{"compound": "NbW8Mo", "space_group": "R3m", "method": "DFT-r2SCAN", "formation enthalpy [eV/atom]": 0.0}
{"compound": "Au4Cs", "space_group": "Cmcm", "method": "DFT-r2SCAN", "mass density [g/cm3]": 9.12, "signed distance to the hull of all other phases (positive above) [meV per atom]": 12, "cohesive energy per atom [eV/atom]": 3.07, "density of states at the Fermi level [per eV per atom]": 0.25}
{"compound": "SOCl3", "space_group": "P1", "method": "DFT-r2SCAN", "theoretical lowest direct bandgap [eV]": 2.94}
{"compound": "CaNaP", "space_group": "F-43m", "method": "an optimally tuned hybrid", "theoretical electronic band gap [eV]": 3.2}
{"compound": "Ti2Tl2BrCl5", "space_group": "C2", "method": "r2SCAN+U+rVV10", "total magnetic moment per atom [μB/atom]": 0.0}
{"compound": "NpCuFrTe3", "space_group": "Cmcm", "method": "r2SCAN+rVV10", "remark": "the magnetic order is undecided", "total magnetic moment per atom [μB/atom]": 0.0}
{"compound": "Ra5Te4Se", "space_group": "I4/m", "method": "DFT-r2SCAN", "cell volume per atom [A^3/atom]": 46}
{"compound": "MnBaLiSb2", "space_group": "I-4m2", "method": "DFT-r2SCAN", "cell volume per atom [A^3/atom]": 27}
{"compound": "Pb2RbBr5", "space_group": "I4/mcm", "measured": "volume = 32.05 Å³/atom (diffraction)", "method": "DFT-PBE", "cell volume per atom [A^3/atom]": 35}
{"compound": "KClO4", "space_group": "Pnma", "measured": "formation enthalpy = -433 kJ/mol (298 K)", "method": "r2SCAN+rVV10", "formation enthalpy [eV/atom]": -0.8}
{"compound": "MoRe4Al5", "space_group": "P4/n", "method": "DFT-PBE", "total magnetic moment per atom [μB/atom]": 0.0}
{"compound": "GaNiPu", "space_group": "P-62m", "method": "DFT-r2SCAN", "theoretical electronic band gap [eV]": 0.0}
{"compound": "TiMgTeO6", "space_group": "P4_2nm", "method": "DFT-r2SCAN", "modulus of rigidity [GPa]": 102, "Young's modulus [GPa]": 258}
{"compound": "LuTlSb2O8", "space_group": "Imm2", "method": "r2SCAN+rVV10", "mass density [g/cm3]": 8.12, "cohesive energy per atom [eV/atom]": 4.85}
{"compound": "Y3Al2C3N", "space_group": "R3m", "method": "DFT-PBEsol", "cell volume per atom [A^3/atom]": 14}
{"compound": "Li2BeH4", "space_group": "I41/a", "method": "DFT-r2SCAN", "formation enthalpy [eV/atom]": -0.3}